Q: What does PBE give for monoclinic Ga<sub>2</sub>RbCsS<sub>4</sub> (space group C2)?
A: The volume per atom is 31.9 Å^3/atom.

Task: estimate the r²SCAN result for monoclinic Sc<sub>2</sub>GeSiO<sub>7</sub> (space group Cm).
Answer: length of lattice vector a 6.535 angstrom, length of lattice vector b 8.624 angstrom, cell length c 4.816 angstrom and conventional-cell β 102.6 deg

Task: estimate the PBE+D3(BJ) result for a sheet of CrMn3O8 (space group R-3m) (1 layer).
Answer: vacuum work function 7.16 eV

Q: What does rVV10 give for trigonal Hf<sub>2</sub>S<sub>2</sub>SeTe (space group P3m1) (remark: doubtful)?
A: The density of states N(E) averaged over approximately E<sub>F</sub> ± 0.4 eV is 0.210 states/eV per atom.

Q: What does r²SCAN give for a neutral Ge vacancy (site 3 of 11) in Ge11Si (space group P1) (24-atom cell)?
A: The calculated occupied-unoccupied gap is 0.000 eV.

Task: estimate the PBEsol result for an orthorhombic MnNb(010) slab (space group Cmmm) (slab thickness = 13.4 Å).
Answer: surface energy γ 2.25 J m-2

Q: What does r²SCAN give for trigonal Ni<sub>3</sub>AlBe<sub>2</sub> (space group P-3m1)?
A: The volume per atom is 9.8 Å^3/atom.

Task: estimate the HSE06@PBE result for a rhombohedral lithium hexafluoroaurate(10-10) slab (space group R-3) (slab thickness = 5.8 Å).
Answer: IP 9.77 eV

Task: estimate the GFN1-xTB (tight binding) result for InGa3N4 (space group Cm).
Answer: volume per atom 13.9 Å^3/atom

Q: What does r²SCAN give for trigonal SnSi<sub>5</sub> (space group P3m1)?
A: The length of lattice vector a is 3.979 angstrom and the cell length c is 9.769 angstrom.

Task: estimate the HSEsol result for Sc<sub>i</sub><sup>0</sup> in monoclinic ScMg<sub>4</sub>RbAs<sub>4</sub> (space group P2/m) (30 atoms per supercell).
Answer: calculated max. energy gap near E<sub>F</sub> 0.746 eV and calculated occupied-unoccupied gap 0.000 eV

Task: estimate the rSCAN result for a neutral Ga-on-Ta antisite in GaTaC2 (space group R3m) (28-atom cell, from the pure elements) (remark: doubtful: it includes the strain energy of another functional's geometry).
Answer: E<sub>form</sub> 3.63 eV

In the lab, Ca0.50Pb0.50TiO3 (alloy) shows a static permittivity of 525 (298 K, approximate, ~80 nm thick polycrystalline film).
Q: What does PBEsol give for orthorhombic Ti<sub>2</sub>PbCaO<sub>6</sub> (space group Pmm2)?
A: The static ε<sub>r</sub> is 28.4.

Task: estimate the r2SCAN+SOC result for a rhombohedral Hg<sub>2</sub>MgLi<sub>4</sub>Ge(11-20) slab (space group R3m) (slab thickness = 11.4 Å) (remark: doubtful: it includes the strain energy of another functional's geometry).
Answer: surface energy γ 0.69 J m-2

Q: What does LDA give for an orthorhombic yttria(010) slab (space group Pbcn) (slab thickness = 5.8 Å)?
A: The IP is 5.51 eV.

Task: estimate the PET-MAD-S 1.6 (machine-learned potential) result for a neutral Hf vacancy (site 1 of 2) in Hf4ZrC5 (space group R-3m) (30-atom cell, from the pure elements).
Answer: E<sub>form</sub> 9.38 eV

In the lab, Cu2Sb (P4/nmm) shows a formation enthalpy of -12 kJ/mol (thermochemical compilation).
Task: estimate the PET-MAD-S 1.6 (machine-learned potential) result for tetragonal dicopper antimonide (space group P4/nmm).
Answer: E<sub>form</sub> 0.04 eV/atom

Q: What does r²SCAN give for tetragonal Cu<sub>3</sub>YBa<sub>2</sub>O<sub>8</sub> (space group P4/mmm)?
A: The density of states N(E) averaged over approximately E<sub>F</sub> ± 0.4 eV is 0.450 states/eV per atom.

Measurements on Al2O3 (R-3c) find a band gap of 8.8 eV.
Task: estimate the HSE06@PBE result for alpha-aluminum oxide.
Answer: calculated smallest direct gap 7.679 eV

Task: estimate the LDA result for a freestanding sheet of rhombohedral palladium bromide (space group R-3m) (number of layers: 1).
Answer: vacuum work function 5.66 eV

Q: What does HSE06@PBE give for a monoclinic HZO(010) slab (space group P2<sub>1</sub>/m) (slab thickness = 5.4 Å)?
A: The calculated E<sub>gap</sub> is 5.57 eV.

Experiment gives Bi2S3 (Pnma) a volume of 25.11 Å³/atom (diffraction).
Task: estimate the PBE+D3(BJ) result for monoclinic bismuth(III) sulfide (space group C2/m).
Answer: volume per atom 25.5 Å^3/atom

Task: estimate the HSE06@PBE result for a cubic PtZrSi(110) slab (space group F-43m) (slab thickness = 10.8 Å) (remark: doubtful: the step to a band edge, which was taken from another method's bands, may not hold here).
Answer: CBM depth below vacuum 3.51 eV

Task: estimate the MACE-MPA-0 (machine-learned potential) result for monoclinic Ge<sub>2</sub>TeSe (space group Pm).
Answer: enthalpy of mixing ΔH<sub>mix</sub> from the R3m end members GeTe and GeSe 11.91 meV/atom

In the lab, bulk GaP (F-43m) shows a smallest direct gap of 2.88 eV (0 K).
Q: What does GLLB-SC give for a zinc-blende gallium phosphide(110) slab (space group F-43m) (slab thickness = 9.7 Å)?
A: The calculated smallest direct gap is 2.609 eV.

Q: What does PBEsol give for a (010) film of TiSi (about 8 Å thick, with Hf for the outermost Ti)?
A: The ⟨d<sub>NN</sub>⟩ is 2.624 angstrom, the thickness between the outermost atoms is 6.765 angstrom and the nearest-neighbor distance between a substituted site and the rest of the film is 2.631 angstrom.

Q: What does PBE give for a rhombohedral ZnHg<sub>4</sub>Se<sub>5</sub>(11-20) slab (space group R3m) (slab thickness = 8.7 Å)?
A: The calculated smallest direct gap is 0.721 eV.

Q: What does PBE+D3(BJ) give for a neutral Sb vacancy (site 1 of 4) in a sheet of Bi2Sb4Te9 (30-atom cell)?
A: The vacuum work function is 5.16 eV.

Q: What does SCAN give for a (110)-oriented surface of sinoite (disilicon dinitride oxide) (slab thickness = 18.9 Å)?
A: The IP is 6.99 eV.

Q: What does PET-OMAD-S (machine-learned potential) give for C<sub>i</sub><sup>0</sup> in rhombohedral MgCaGe<sub>2</sub>Si<sub>2</sub> (space group R3m) (24-atom simulation cell, with respect to the elemental phases)?
A: The E<sub>form</sub> is 2.00 eV.

Task: estimate the PBE result for a freestanding sheet of CdI2-type iron(II) iodide (number of layers: 3) (remark: not the ground state).
Answer: magnetic moment 1.33 Bohr magnetons per atom

Task: estimate the PBEsol result for a freestanding sheet of silicon phosphide.
Answer: CBM depth below vacuum 4.00 eV